## K2MnF4 (Fmmm)
DFT (PBEsol) results
crystallographic density Dx: 3.038 g/cm³
average nearest-neighbor distance: 2.225 angstrom
lattice parameter a: 5.905 angstrom
length of lattice vector b: 5.906 angstrom
lattice constant c: 13.11 angstrom
⟨d⟩ from the K site to its 9 NNs: 2.854 angstrom
experiment: K2MnF4 (K2NiF4 type, I4/mmm): density = 3 g/cm³ (pycnometry)

## sodium niobium sulfide (Na3Nb2S11) (No. 15)
DFT (PBEsol) results
E_f: -0.78 eV per atom

## barium copper selenide (BaCu4Se3) (No. 63)
SevenNet-0 (machine-learned potential) results
V/N: 20.4 Å3/atom

## indium antimonide (InSb) (No. 53), +3% uniaxial strain along [001]
PET-MAD-S 1.6 (machine-learned potential) results
V/N: 28.2 Å3/atom
experiment: unstrained InSb (F-43m): volume = 34.12 Å³/atom (diffraction)

## Pb3SeTe2 (I4/mmm)
DFT (PBEsol) results
median energy of optical excitations: 1.975 eV

## CdKCO3F (No. 187)
GLLB-SC results
effective mass of electrons: 0.49 m_e

## alpha-NO2
HSE06+D3(BJ) results
theoretical lowest direct bandgap: 4.595 eV

## Au2O (Imma)
DFT (r2SCAN) results
V/N: 17.5 Å3/atom

## BaSr4Y4 intermetallic (No. 139)
TM results
remark: doubtful: it includes the strain energy of another functional's geometry
E_f: 0.27 eV per atom

## silver manganese sulfide (AgMnS2) (No. 194), on the lattice of AgNiS2
DFT (r2SCAN) results
remark: doubtful
DOS within ~0.2 eV of EF: 0.525 states/eV per atom

## PuAl3 (Pm-3m), +4.5% biaxial strain in the (001) plane
r2SCAN+SOC results
DOS within ~0.4 eV of EF: 0.966 states/eV per atom
largest local magnetic moment (spin contribution): 4.983 μ_B
max. abs. orbital moment on a single atom: 1.526 μ_B

## Hg2Pb2SSe3 (No. 160)
hybrid DFT (HSE06) results
E_f: -0.33 eV per atom

## SbTeSe4 (No. 10)
DFT (LDA) results
remark: doubtful: it includes the strain energy of another functional's geometry
energy relative to the ordered C2/c structure: -1.247 meV per atom

## CoIn2 (Fddd)
DFT (PBEsol) results
lattice parameter a: 5.149 angstrom
length of lattice vector b: 9.378 angstrom
lattice constant c: 17.57 angstrom
crystallographic density Dx: 9.036 g/cm³
average nearest-neighbor distance: 2.646 angstrom
experiment: a = 5.282, b = 9.402, c = 17.846 Å (diffraction, on the paper's own axes), density = 8.68 g/cm³ (CuMg2 type)

## In3AgP2Te2 (No. 115)
N12 results
Voigt–Reuss–Hill shear modulus: 21.44 GPa
Hill Young's modulus EH: 56.69 GPa
elastic constant C11: 87.47 GPa
elastic constant C12: 28.66 GPa
elastic constant C13: 43.03 GPa
elastic constant C33: 73.19 GPa

## GaAgSeSO8 (No. 8)
DFT (PBEsol) results
median energy of optical excitations: 9.071 eV

## cubic GaMn3 (No. 225), +3% biaxial strain in the (111) plane, other dimensions held
DFT (LDA) results
DOS within ~0.2 eV of EF: 1.141 states/eV per atom
average band velocity magnitude at EF: 1.543 10⁵ m/s
largest local magnetic moment (spin contribution): 2.224 μ_B
E_MAE (easy axis > 0): -0.007 meV per atom
magnetocrystalline anisotropy energy density (positive for an easy axis): -0.102 MJ/m³
orbital moment of the most magnetic element: 0.032 μ_B
experiment: unstrained GaMn3 (D0_22, I4/mmm): magnetic anisotropy constant = 1 MJ/m³ (298 K); unstrained GaMn3 (I4/mmm): ordered moment = 2 μB (powder, for Mn, neutron diffraction)

## MoFeIr2 intermetallic (No. 123)
hybrid DFT (HSE06) results
remark: without LO-TO splitting
top zone-centre optical mode: 242 cm^-1

## NbNi intermetallic (No. 51)
DFT (r2SCAN) results
lattice parameter a: 4.370 angstrom
length of lattice vector b: 2.698 angstrom
lattice constant c: 4.765 angstrom
crystallographic density Dx: 8.962 g/cm³
average nearest-neighbor distance: 2.619 angstrom
shortest bond length from Ni to its first coordination sphere: 2.619 angstrom

## strontium copper chromium sulfide (SrCuCrS3) (No. 11), spins parallel
hybrid DFT (HSE06) results
largest local magnetic moment (spin contribution): 3.020 μ_B

## SrCuO2 (Cmcm), at 20 GPa
SG4 results
DOS within ~0.2 eV of EF: 0.164 states/eV per atom

## indium gallium aluminum antimonide (InGaAlSb3) (No. 8), -1.5% uniaxial strain along [001]
GW (G₀W₀@r2SCAN) results
remark: doubtful: the k-mesh, or the interpolation on it, may be too coarse
theoretical lowest direct bandgap: 1.139 eV

## silver manganese iodide (AgMnI4) (No. 5)
hybrid DFT (HSE06) results
remark: not the ground state
largest local magnetic moment (spin contribution): 4.262 μ_B

## gallium indium arsenide (Ga3InAs4) (No. 156)
MACE-MPA-0 (machine-learned potential) results
E_f: -0.30 eV per atom

## B4NPAs2 (No. 115)
hybrid DFT (HSE06) results
lowest photon energy hν with α ≥ 10 μm⁻¹: 4.457 eV
power reflection coefficient at 589 nm: 23.65 %
refractive index at 589 nm: 2.891
extinction coefficient at 589 nm: 0.074
refractive index at 193 nm: 4.086
extinction coefficient at 193 nm: 1.257

## MnFe7 intermetallic (No. 229)
DFT (r2SCAN) results
remark: doubtful
E_f: 0.06 eV per atom

## Zn2SiSe4 (No. 227), on the lattice of Ni2SiSe4
optPBE-vdW results
bulk modulus B: 104 GPa

## ScSeF (No. 59)
SevenNet-l3i5+D3(BJ) (machine-learned potential) results
remark: without LO-TO splitting
top zone-centre optical mode: 364 cm^-1

## manganese nickel vanadium oxide (MnNiV2O7) (No. 5), -4.5% uniaxial strain along [001], other dimensions held
DFT (r2SCAN) results
remark: not the ground state
average nearest-neighbor distance: 1.759 angstrom
shortest bond length from Ni to its first coordination sphere: 1.996 angstrom
d_max from Ni to its first coordination shell: 2.046 angstrom

## Mg2AgAu3Zn10 intermetallic (No. 8)
r2SCAN+SOC results
DOS within ~0.4 eV of EF: 0.261 states/eV per atom

## Co3AuNi4 intermetallic (No. 8)
HISS results
DOS within ~0.2 eV of EF: 0.255 states/eV per atom
DOS spin polarization near EF: -25.40 %
largest local magnetic moment (spin contribution): 2.243 μ_B

## Al5N2PAs2 (R3m), R3m order with 10% unlike pairs
SCAN+rVV10 results
remark: doubtful: it includes the strain energy of another functional's geometry
total energy with respect to the R3m configuration with 20% unlike-atom pairs: -0.390 meV per atom